TiGeSi2O8 [Immm], (001) biaxial strain, ε = +0.8% by DSH => calculated smallest valence-to-conduction band gap at the same k-point 4.954 eV
LuYTl2Te3S [Pm] by RS-DDH => calculated smallest valence-to-conduction band gap at the same k-point 1.744 eV
MgZnCdBeSe4 [I-4] by TASK => calculated smallest valence-to-conduction band gap at the same k-point 3.422 eV
potassium hexafluoroarsenate [R-3], +3% uniaxial strain parallel to [0001] by DD-PBE0 => calculated smallest valence-to-conduction band gap at the same k-point 12.44 eV
InAl2P3 [Imm2], (001) biaxial strain, ε = -1.2% by M05 => calculated smallest valence-to-conduction band gap at the same k-point 3.436 eV
α-beryllium sulfate, at 3 gigapascals by AM05 => calculated smallest valence-to-conduction band gap at the same k-point 7.617 eV
Cd2BeSSe2 [P3m1] by HSE03 => calculated smallest valence-to-conduction band gap at the same k-point 1.792 eV, hole eff. mass (directional harmonic avg.) 0.372 m0
h-boron nitride by MS-B86bl => calculated smallest valence-to-conduction band gap at the same k-point 5.042 eV [measured: BN (hexagonal (h-BN), P63/mmc): smallest direct gap = 6.4 eV (film, 300 K, photocurrent spectroscopy)]